{"compound": "Na3Mg2MoO6", "space_group": "#12", "method": "r2SCAN+U", "cell volume per atom [Å^3/atom]": 11}
{"compound": "LiCa2AtO6", "space_group": "#148", "method": "r2SCAN meta-GGA", "cell volume per atom [Å^3/atom]": 13}
{"compound": "CsH3F4", "space_group": "#167", "method": "r2SCAN meta-GGA", "cell volume per atom [Å^3/atom]": 15}
{"compound": "Na2CeCoF8", "space_group": "P2/m", "method": "r2SCAN+U", "cell volume per atom [Å^3/atom]": 13}
{"compound": "CmTeF", "space_group": "#129", "method": "r2SCAN meta-GGA", "cell volume per atom [Å^3/atom]": 22}
{"compound": "LaY2Bi3", "space_group": "#164", "method": "r2SCAN+rVV10", "cell volume per atom [Å^3/atom]": 33}
{"compound": "La6As2TeS3", "space_group": "C2/m", "method": "r2SCAN+rVV10", "cell volume per atom [Å^3/atom]": 28}
{"compound": "Ag3TiF9", "space_group": "#9", "method": "r2SCAN meta-GGA", "cell volume per atom [Å^3/atom]": 15}
{"compound": "Tl4HgCl4", "space_group": "I4/m", "method": "r2SCAN+rVV10", "cell volume per atom [Å^3/atom]": 35}
{"compound": "Ba2ZnBi2", "space_group": "#72", "method": "r2SCAN+rVV10", "cell volume per atom [Å^3/atom]": 37, "expt.": "volume 36.96 Å³/atom (200 K, diffraction)"}
{"compound": "NaGaMo2O8", "space_group": "#15", "method": "r2SCAN meta-GGA", "cell volume per atom [Å^3/atom]": 14}
{"compound": "BaAu5Sn2", "space_group": "Immm", "method": "r2SCAN meta-GGA", "cell volume per atom [Å^3/atom]": 24}